FeCoNi [I4mm], Ga substituting for Fe, 1 in 9 by DFT (PBE) -> a 2.496 Å, length of lattice vector c 10.82 Å, average nearest-neighbor distance at the 12-coordinate dopant site 2.552 Å, volume change per atom 0.267 %
WTiSe4, two-dimensional crystal by DFT (PBEsol) -> ΔEf -0.73 eV per atom
MgS (magnesium sulfide), film with its surfaces parallel to the (001) planes, around 10 angstroms thick, outermost magnesium swapped out for manganese by DFT (PBE) -> net magnetization 1.22 Bohr magnetons per atom
tetragonal spinel Cu2GeO4 by DFT (PBEsol) (remark: doubtful) -> mean NN distance 1.842 Å, length of lattice vector c 9.855 Å, mean interatomic distance between germanium and its 4 nearest neighbouring atoms 1.803 Å; vs experimental value: a = 5.594, c = 9.362 Å (50 K, neutron powder diffraction)
In2Al3As5 [Cm], point defect As_Al^{×} (site 3 of 3), 30-atom supercell, referenced to the pure elements by SevenNet-0 (machine-learned potential) -> formation enthalpy 1.56 eV
MnPS3 (manganese phosphorus trisulfide) [C2/m], two-dimensional crystal, 2 layers thick by rev-vdW-DF2 (remark: not the ground state) -> cleavage energy Ecl 0.29 J/m²
HfZrS2Te2 [Pm], two-dimensional crystal, 1 monolayer by DFT-LDA (remark: doubtful: the k-mesh, or the interpolation on it, may be too coarse) -> mean density of states in a window of roughly ±0.2 eV centred on EF 0.211 states/eV per atom
Mg2AlInP2O10 [P2_1], point defect V_O^{×} (site 7 of 10), 32-atom supercell, referenced to the pure elements by DFT (PBEsol) -> formation enthalpy 3.89 eV
Ag3W [Fm-3m] by EAM (force field) -> G_Hill 39.23 GPa, E_Hill 107.8 GPa, highest Gamma-point phonon wavenumber of the calculated cell 166.5 1/cm, Voigt-Reuss-Hill Poisson ratio ν_VRH 0.374
monoclinic gallium(III) selenide, (010) facet, t_film = 17.5 Å by HSE06@PBE -> electron affinity (EA) 3.76 eV
ZrTe2 (zirconium ditelluride) [P-3m1] by DFT (PBEsol) -> mean density of states in a window of roughly ±0.2 eV centred on EF 0.344 states/eV per atom, mean Fermi velocity ⟨vF⟩ 5.508 10⁵ m/s
GeSiO4 [C222_1] by DFT (PBEsol) -> mean atomic volume 14.6 Å³/atom